Simulation summary

Crystal, Space group, Functional, Result, experiment
V2SiO5, "Fddd, orthorhombic", r2SCAN+U, density 3.88 g/cm³; energy above competing phases -16 meV/atom, -
Tl3HgBr5, I4/mcm, r2SCAN+rVV10, magnetic moment 0.0 μB/atom, -
NiFe4Ti3O12, "P1, triclinic", r2SCAN+U, density 4.96 g/cm³; energy above competing phases 37 meV/atom, -
LiCrVS3, Fddd, DFT-r2SCAN, formation energy -1.3 eV/atom, -
monoclinic MnSb2S4, -, r2SCAN+rVV10, volume 25 Å³/atom, MnSb2S4 (Pnma): volume = 22.45 Å³/atom (diffraction)
Sc3Bi, "Pm-3m, cubic", DFT-r2SCAN, shear modulus 26 GPa; Young's modulus 68 GPa, -
CsPbCl3, I4/mcm, DFT-HSE06, calculated least direct gap 2.93 eV, -
CaF2, "Fm-3m, cubic", AFQMC on cohesion (against r2SCAN), correction by AFQMC to the cohesive energy -0.08 eV per atom, -